Computed values

Co2Pt5Ni5 in C2/m / SevenNet-0 (machine-learned potential) (remark: without LO-TO splitting) / highest phonon wavenumber at q = 0 (without LO–TO splitting): 236 1/cm
Zr3Pd4Si4 in Immm / MACE-MPA-0 (machine-learned potential) (remark: without LO-TO splitting) / highest phonon wavenumber at q = 0 (without LO–TO splitting): 385 1/cm
urea (CH4N2O) in P-421m, at 6 GPa / DFT-LDA (remark: without LO-TO splitting) / highest phonon wavenumber at q = 0 (without LO–TO splitting): 3375 1/cm [experiment: CH4N2O (P-421m): highest zone-centre phonon = 3453 cm⁻¹ (film, FTIR transmission)]
Cs2Na2HfTe4 in C222 / GGA-PBEsol (remark: without LO-TO splitting) / highest phonon wavenumber at q = 0 (without LO–TO splitting): 219 1/cm
SrRh2O6 in P-31m / r2SCAN meta-GGA (remark: doubtful; without LO-TO splitting) / highest phonon wavenumber at q = 0 (without LO–TO splitting): 644 1/cm
WNi7 in P-6m2 / HSE06 hybrid DFT (remark: doubtful: a missing or small moment may come from starting with too little spin, or none; without LO-TO splitting) / highest phonon wavenumber at q = 0 (without LO–TO splitting): 300 1/cm
ordered BeZnS0.5Te1.5 in R3m / PET-OMat-S (machine-learned potential) (remark: without LO-TO splitting) / highest phonon wavenumber at q = 0 (without LO–TO splitting): 563 1/cm
Zr2TiMg3 in P4/mmm / SevenNet-l3i5 (machine-learned potential) (remark: doubtful: it relaxed to a cell whose proportions differ from the given one's by over 8%; without LO-TO splitting) / highest phonon wavenumber at q = 0 (without LO–TO splitting): 297 1/cm
ordered Pb2ZnSe2.5Te0.5 in P-3m1 / PET-OMat-S (machine-learned potential) (remark: without LO-TO splitting) / highest phonon wavenumber at q = 0 (without LO–TO splitting): 150 1/cm
VIr7 in P-6m2 / SevenNet-l3i5 (machine-learned potential) (remark: without LO-TO splitting) / highest phonon wavenumber at q = 0 (without LO–TO splitting): 212 1/cm
WRu5Al4 in P4/mmm / PET-OMAD-S (machine-learned potential) (remark: without LO-TO splitting) / highest phonon wavenumber at q = 0 (without LO–TO splitting): 357 1/cm
CdZnSe2 in P3m1 / PBEsol+D3 (remark: without LO-TO splitting) / highest phonon wavenumber at q = 0 (without LO–TO splitting): 232 1/cm
BiTiO3 in P63/mmc / SevenNet-0 (machine-learned potential) (remark: without LO-TO splitting) / highest phonon wavenumber at q = 0 (without LO–TO splitting): 493 1/cm
Fe2Pt6CuAg in Cm / EAM (force field) (remark: without LO-TO splitting) / highest phonon wavenumber at q = 0 (without LO–TO splitting): 232 1/cm
Na2Li2SrP2 in R-3m / MACE-MPA-0 (machine-learned potential) (remark: without LO-TO splitting) / highest phonon wavenumber at q = 0 (without LO–TO splitting): 352 1/cm
NiCuGaAl in F-43m / GGA-PBEsol (remark: without LO-TO splitting) / highest phonon wavenumber at q = 0 (without LO–TO splitting): 287 1/cm